Simulation summary

| Formula | Space group | System | measured | Functional | Remark | Result |
|---|---|---|---|---|---|---|
| RuSeTeTi6 | P-62m | - | - | r²SCAN+SOC | - | D(E) averaged from about 0.4 eV below to about 0.4 eV above EF 0.816 states/eV per atom; total energy with respect to the P-6-ordered phase 0.928 meV/atom |
| NiRh2Zr | Pmmm | - | - | HLE17 | - | D(E) averaged from about 0.4 eV below to about 0.4 eV above EF 1.030 states/eV per atom |
| AlO3V | C2/m | spiral order, spins rotating in 120° steps | - | DFT (PBEsol) | - | D(E) averaged from about 0.4 eV below to about 0.4 eV above EF 0.522 states/eV per atom; maximum site-projected spin moment 1.573 Bohr magnetons; ΔE vs. the state converged from a ferromagnetic initial guess 70.73 meV per V atom |
| AlIn4Mg2Sn4Zn | I222 | (010) plane strained biaxially by -1.5%, remaining dimensions unchanged | - | DFT (PBEsol) | doubtful | D(E) averaged from about 0.4 eV below to about 0.4 eV above EF 0.363 states/eV per atom; total energy per atom referenced to zero strain 3.831 meV/atom |
| BCGa2Nb4 | P312 | - | - | DFT-LDA | - | D(E) averaged from about 0.4 eV below to about 0.4 eV above EF 0.374 states/eV per atom |
| Hf4Se6Te4W | P3m1 | - | - | r²SCAN+rVV10 | - | D(E) averaged from about 0.4 eV below to about 0.4 eV above EF 0.273 states/eV per atom |
| MnAs (manganese arsenide) | Pnma | at the lattice parameters of MnP | unstrained MnAs (P63/mmc): ordered moment 3.3 μB (for Mn, 4 K, neutron diffraction) | DFT-LDA | - | D(E) averaged from about 0.4 eV below to about 0.4 eV above EF 0.830 states/eV per atom; spin polarization around the Fermi energy -4.45 %; maximum site-projected spin moment 1.108 Bohr magnetons |
| CrV2MoN4 | P3m1 | P3m1 order with 9% unlike pairs | - | DFT (PBEsol) | - | D(E) averaged from about 0.4 eV below to about 0.4 eV above EF 0.462 states/eV per atom |
| AlRe8Ti3 | P3m1 | -1.5% equibiaxial strain in (0001) | - | DFT (PBEsol) | doubtful: the average over energy may be far from the value at the Fermi level itself, and can even change the other way | D(E) averaged from about 0.4 eV below to about 0.4 eV above EF 0.799 states/eV per atom |
| Ag2ScAsSe4 | Imma | - | - | DFT (PBEsol) | - | D(E) averaged from about 0.4 eV below to about 0.4 eV above EF 0.095 states/eV per atom |
| Co6NiTa2V2 | P3m1 | -3% equibiaxial strain in (0001) | - | HSEsol | - | D(E) averaged from about 0.4 eV below to about 0.4 eV above EF 0.381 states/eV per atom |
| AlBaGa6InSr | Imm2 | - | - | MS0 | doubtful | D(E) averaged from about 0.4 eV below to about 0.4 eV above EF 0.308 states/eV per atom |
| CoCr | Pm-3m | at the lattice parameters of CrAl | - | r²SCAN-L | - | D(E) averaged from about 0.4 eV below to about 0.4 eV above EF 1.401 states/eV per atom; spin polarization around the Fermi energy -23.95 %; maximum site-projected spin moment 2.959 Bohr magnetons |
| Si2CGe | Cmm2 | +3% uniaxial strain along [001] | - | r2SCAN meta-GGA | - | D(E) averaged from about 0.4 eV below to about 0.4 eV above EF 0.048 states/eV per atom; total energy per atom referenced to zero strain 7.627 meV/atom; uniaxial stress (tension positive) 5.437 GPa |
| Al6CoCu3Ni2 | Pm | - | - | HSE06 hybrid DFT | - | D(E) averaged from about 0.4 eV below to about 0.4 eV above EF 0.196 states/eV per atom; spin polarization around the Fermi energy -7.30 %; maximum site-projected spin moment 1.373 Bohr magnetons |
| Ca2O8V3 | C2/m | +1.5% equibiaxial strain in (001) | - | DFT (PBEsol) | - | D(E) averaged from about 0.4 eV below to about 0.4 eV above EF 0.499 states/eV per atom; spin polarization around the Fermi energy 71.80 %; maximum site-projected spin moment 0.829 Bohr magnetons; total energy per atom referenced to zero strain 5.892 meV/atom; half-trace of the in-plane stress tensor (compression negative) 3.211 GPa |
| In4Mn4Nb3Ta5 | I4mm | at a pressure of 7.5 GPa | - | HSE06 hybrid DFT | - | D(E) averaged from about 0.4 eV below to about 0.4 eV above EF 0.439 states/eV per atom |
| HfTa2AlC4 | P-1 | - | - | r2SCAN meta-GGA | - | D(E) averaged from about 0.4 eV below to about 0.4 eV above EF 0.175 states/eV per atom |
| Pt2Se7TeTi2 | P3m1 | at the lattice parameters of Zr2Pt2Se7Te | - | rev-vdW-DF2 | - | D(E) averaged from about 0.4 eV below to about 0.4 eV above EF 0.521 states/eV per atom |
| CdHgSe2 | P4/mmm | at 1 GPa | - | TM | - | D(E) averaged from about 0.4 eV below to about 0.4 eV above EF 0.388 states/eV per atom |
| Ge4Ir5RuTa2 | I4/mmm | at the lattice parameters of Ta2Ir5RuSi4 | - | TM | doubtful | D(E) averaged from about 0.4 eV below to about 0.4 eV above EF 0.402 states/eV per atom |
| AgGaSe2 | Cm | - | - | HSE06 hybrid DFT | - | D(E) averaged from about 0.4 eV below to about 0.4 eV above EF 0.111 states/eV per atom |
| Cu2La2O5 | P42/m | - | - | BEEF-vdW | - | D(E) averaged from about 0.4 eV below to about 0.4 eV above EF 0.394 states/eV per atom |
| Ag3Hf3Hg2MgTi3 | Cmm2 | +1% strain along the [010] axis, no transverse cell relaxation | - | DFT (PBEsol) | - | D(E) averaged from about 0.4 eV below to about 0.4 eV above EF 0.639 states/eV per atom; total energy per atom referenced to zero strain 0.735 meV/atom; uniaxial stress (tension positive) 1.380 GPa |
| MoCoGe | Pnma | - | - | r2SCAN meta-GGA | - | D(E) averaged from about 0.4 eV below to about 0.4 eV above EF 0.836 states/eV per atom |
| YSc3Sb3Te | Imma | - | - | vdW-DF-cx | - | D(E) averaged from about 0.4 eV below to about 0.4 eV above EF 0.373 states/eV per atom |
| CoN5Zr4 | I4/m | AFM, alternating (001) planes | - | r2SCAN meta-GGA | - | D(E) averaged from about 0.4 eV below to about 0.4 eV above EF 0.280 states/eV per atom; maximum site-projected spin moment 2.075 Bohr magnetons |
| ordered Sn0.375Si0.625C | P3m1 | at the lattice parameters of Ge3Si5C8 | - | DFT-LDA | - | D(E) averaged from about 0.4 eV below to about 0.4 eV above EF 0.203 states/eV per atom |
| Ni9GeSb2 | P4/mmm | - | - | MVS | - | D(E) averaged from about 0.4 eV below to about 0.4 eV above EF 0.656 states/eV per atom |
| Zr3NbMg2C2 | P-6m2 | - | - | r2SCAN meta-GGA | - | D(E) averaged from about 0.4 eV below to about 0.4 eV above EF 0.624 states/eV per atom; total energy minus that of the P3m1 configuration in which 17% of pairs are unlike -6.695 meV/atom |
| Ag9FeZn2 | P4/mmm | - | - | r2SCAN meta-GGA | - | D(E) averaged from about 0.4 eV below to about 0.4 eV above EF 0.479 states/eV per atom; spin polarization around the Fermi energy -39.50 %; maximum site-projected spin moment 3.190 Bohr magnetons |
| orthorhombic TiNiSi | Pnma | -1% uniaxial strain along [100] | - | OFR2 | - | D(E) averaged from about 0.4 eV below to about 0.4 eV above EF 0.524 states/eV per atom |